{"compound": "O1 Ti1", "space_group": "P63/mmc, no. 194", "method": "PBEsol", "lattice constant a [Å]": 2.747, "lattice constant c [Å]": 5.722}
{"compound": "Cu2 Mg1 Sn1", "space_group": "P63/mmc, no. 194", "system": "Bi(Sn) center, substituted fraction x = 1/6", "method": "PBE", "lattice constant a [Å]": 4.499, "lattice constant c [Å]": 7.922, "mean distance from the doped site to its 14 nearest neighbours [Å]": 3.078, "change in volume per atom [%]": 2.236}
{"compound": "ZnZr2", "space_group": "I4/mmm", "method": "LDA", "lattice constant a [Å]": 3.020, "lattice constant c [Å]": 12.42, "experiment": "a = 3.3, c = 11.26 Å (MoSi2 type)"}
{"compound": "rock-salt PbTe", "space_group": "Fm-3m", "system": "Ag substituting for Pb, 1 in 16", "method": "r2SCAN", "lattice constant a [Å]": 6.489, "mean distance from the doped site to its 6 nearest neighbours [Å]": 3.150, "change in volume per atom [%]": -2.182}
{"compound": "Cd1 Sn1 Te4 Tl2", "space_group": "I-42m, no. 121", "method": "PBE", "lattice constant a [Å]": 8.690, "lattice constant c [Å]": 7.310, "density [g/cm³]": 6.919, "mean distance to the nearest neighbour [Å]": 3.034, "shortest distance between two atoms [Å]": 2.815, "experiment": "a = 8.425 Å"}
{"compound": "C2 Ge3", "space_group": "Cm, no. 8", "method": "PBE", "lattice constant a [Å]": 19.45, "lattice constant b [Å]": 3.082, "lattice constant c [Å]": 4.866, "β of the conventional cell [°]": 103.9}
{"compound": "Mo4 S1 Se3 Te4", "space_group": "P3m1, no. 156", "method": "r2SCAN+rVV10", "lattice constant a [Å]": 3.402, "lattice constant c [Å]": 27.08}
{"compound": "Hf3 S8 Ti1", "space_group": "P2/m, no. 10", "method": "r2SCAN+D3(BJ)", "lattice constant a [Å]": 5.819, "lattice constant b [Å]": 7.144, "lattice constant c [Å]": 6.181, "density [g/cm³]": 5.428, "mean distance to the nearest neighbour [Å]": 2.480, "β of the conventional cell [°]": 90.08}
{"compound": "Au3 La2 Sb1", "space_group": "Pmm2, no. 25", "system": "with +1% equibiaxial strain parallel to (001) in the ordered crystal's frame", "method": "PBE", "lattice constant a [Å]": 4.029, "lattice constant b [Å]": 4.680, "lattice constant c [Å]": 8.363}
{"compound": "Ni2CuZn", "space_group": "Fm-3m", "method": "PBE", "lattice constant a [Å]": 5.721, "density [g/cm³]": 8.739, "mean distance to the nearest neighbour [Å]": 2.477, "shortest distance between two atoms [Å]": 2.477}
{"compound": "C3 Hf2 Ti1", "space_group": "P-3m1, no. 164", "method": "r2SCAN", "lattice constant a [Å]": 3.216, "lattice constant c [Å]": 7.844, "density [g/cm³]": 10.42, "mean distance to the nearest neighbour [Å]": 2.260, "shortest distance between two atoms [Å]": 2.227}
{"compound": "Au1 Cd2 Cu1 Pb2", "space_group": "F222, no. 22", "method": "PBE", "lattice constant a [Å]": 5.367, "lattice constant b [Å]": 10.12, "lattice constant c [Å]": 10.22, "density [g/cm³]": 10.77, "mean distance to the nearest neighbour [Å]": 2.905, "shortest distance between two atoms [Å]": 2.683}
{"compound": "Cd3 Mg1 S6 Zn2", "space_group": "P1, no. 1", "method": "PBE", "lattice constant a [Å]": 4.041, "lattice constant b [Å]": 6.615, "lattice constant c [Å]": 10.74}
{"compound": "Mg1 Pb1 S1 Se1", "space_group": "R3m, no. 160", "system": "Cl(S) center, substituted fraction x = 1/7", "method": "PBE", "lattice constant a [Å]": 4.005, "lattice constant c [Å]": 20.80, "mean distance from the doped site to its 3 nearest neighbours [Å]": 2.699, "change in volume per atom [%]": 0.954}
{"compound": "Cd4S3Se", "space_group": "P3m1", "system": "As substituting for S (site 3 of 3), 1 in 12", "method": "PBEsol", "lattice constant a [Å]": 4.169, "lattice constant c [Å]": 13.74, "mean distance from the doped site to its 4 nearest neighbours [Å]": 2.577, "change in volume per atom [%]": 0.617}
{"compound": "Zn3SSe2", "space_group": "P3m1", "system": "Br substituting for Se (site 1 of 2), 1 in 8", "method": "PBE", "lattice constant a [Å]": 4.018, "lattice constant c [Å]": 9.905, "mean distance from the doped site to its 4 nearest neighbours [Å]": 2.702, "change in volume per atom [%]": 3.294}